Calculated properties

Crystal, Symmetry, System, measured, Functional, Remark, Result
CrCu4Te3Se, "Cm, #8", -, -, MACE-MPA-0 (machine-learned potential), -, atomic volume 23.0 A^3/atom
WNiO4, "P2/c, #13", under an applied pressure of 8 GPa, "WNiO4 (P2/c) at ambient pressure: ordered moment 2.25 μB (single crystal, for Ni, single-crystal neutron diffraction)", DFT-HSE06, -, max. atomic spin moment m_s 1.709 Bohr magnetons
AlCsS2, "R-3m, #166", -, -, DFT-HSE06, -, electron band mass 0.43 mₑ
Au3AgPd2Cr2, "Fmmm, #69", -, -, BEEF-vdW, -, magnetic moment 1.08 μ_B/atom
Cu4CdS5, "I-4, #82", -, -, DFT-PBEsol, -, formation energy per atom -0.27 eV per atom
Zn2Mg4Ba3Sb6, "P31m, #157", uniaxial strain ε = -1.6% along [11-20], -, DFT-r2SCAN, -, "harmonic mean of the directional hole effective masses 0.216 mₑ; strain energy 1.693 meV per atom; uniaxial stress (+ tensile, − compressive) -1.058 GPa"
SnC6Si, "Amm2, #38", -, -, r2SCAN+rVV10, -, 193 nm refractive index 1.079; k (193 nm) 0.928
Cu4Ti3, "I4/mmm, #139", -, volume 13.86 Å³/atom (diffraction), SevenNet-l3i5 (machine-learned potential), -, atomic volume 14.0 A^3/atom
Ru3Pd3Al5Sn, Cmm2, -1% biaxial strain in the (001) plane, -, MACE-MPA-0 (machine-learned potential), -, atomic volume 14.4 A^3/atom
CrNa3I6, "P-31c, #163", -, -, DFT-r2SCAN, -, ρ 3.995 g/cm³; average nearest-neighbour interatomic distance 2.896 Å; lattice parameter a 7.816 Å; c lattice constant 13.87 Å; mean distance between the I site and its first-shell neighbors 2.778 Å
Mg3HgTeSe3, Imm2, -, -, PBEsol+D3(BJ), doubtful: it includes the strain energy of another functional's geometry, formation energy per atom -0.83 eV per atom
PtMo2NbTe8, "P2/m, #10", -, -, rev-vdW-DF2, -, ρ 7.893 g/cm³; average nearest-neighbour interatomic distance 2.749 Å; lattice parameter a 6.326 Å; length of lattice vector b 3.653 Å; c lattice constant 13.66 Å; β angle of the conventional unit cell 90.16 °
Nb2S5, "C2/m, #12", -, -, DFT-PBEsol, -, computed band gap E_g 0.00 eV
InSe, "C2/m, #12", -, InSe (phase not stated): electron mass 0.143 m_e, optPBE-vdW, doubtful, electron band mass 0.21 mₑ
KGe6, "Cmcm, #63", -, -, DFT-HSE06, -, atomic volume 23.2 A^3/atom
HgTaNi2, P4/mmm, -, -, DFT-HSE06, -, formation energy per atom -0.09 eV per atom
Cr3Mo5, "P4/mmm, #123", -, -, PET-OMat-S (machine-learned potential), -, bulk modulus B_0 235 GPa
Al2Co4MoTa, "P4/mmm, #123", -1.5% equibiaxial strain in (001), -, MGGAC, -, magnetic moment 0.62 μ_B/atom
Mo2VSe2Te4, P3m1, +2% biaxial strain in the (0001) plane, -, rev-vdW-DF2, -, atomic volume 25.0 A^3/atom
Ni2Fe7, "P-31m, #162", -, -, DFT-HSE06, -, magnetic moment 2.54 μ_B/atom
Mg3Y3RhCuZn, P-6, -, -, DFT-r2SCAN, -, mean density of states in a window of roughly ±0.4 eV centred on E_F 0.720 states/eV per atom
Sr5Ge3O8, I4mm, -, -, DFT-r2SCAN, -, formation energy per atom -2.23 eV per atom
CdSiH6, "R-3, #148", -, -, RPA@r2SCAN, -, formation energy per atom 0.26 eV per atom
Fe3NiO6, "Cmmm, #65", -, -, vdW-DF, not the ground state; doubtful: the cell isn't fully relaxed, magnetic moment 0.73 μ_B/atom
Ir3GaGe2, P6/mmm, -, -, DFT-r2SCAN, doubtful: it includes the strain energy of another functional's geometry, formation energy per atom -0.24 eV per atom
Mo6US8, "R-3, #148", +3% equibiaxial strain in (10-10), -, SOGGA11, -, mean density of states in a window of roughly ±0.4 eV centred on E_F 0.510 states/eV per atom; spin polarisation in the vicinity of the Fermi level 68.37 %; max. atomic spin moment m_s 2.177 Bohr magnetons
Pd5Pt, "C2/m, #12", -, -, DFT-r2SCAN, -, atomic volume 15.0 A^3/atom
delafossite PdCoO2, R-3m, -1% uniaxial strain along [0001], -, MACE-MPA-0 (machine-learned potential), -, atomic volume 11.0 A^3/atom
Fe2Rh2Pd3, R3m, -, -, MACE-MPA-0 (machine-learned potential), -, elastic stiffness c44 64.96 GPa; isotropic Poisson ratio (VRH) 0.310; polycrystalline P-wave velocity 5.139 km s⁻¹; transverse wave speed c_T in a polycrystalline solid 2.699 km s⁻¹; elastic-constant Debye temperature T_D 369.8 K
FeZrC2, "P4/nmm, #129", -, -, rVV10, without LO-TO splitting, highest optical phonon frequency at Γ 1018 cm-1
Ti2Au3, Cmcm, -, -, PET-OMat-S (machine-learned potential), -, atomic volume 17.2 A^3/atom
Ni2Cu5Co, "I4/mmm, #139", -, -, EAM (force field), -, elastic stiffness c44 96.91 GPa; isotropic Poisson ratio (VRH) 0.284; polycrystalline P-wave velocity 4.924 km s⁻¹; transverse wave speed c_T in a polycrystalline solid 2.705 km s⁻¹; elastic-constant Debye temperature T_D 397.9 K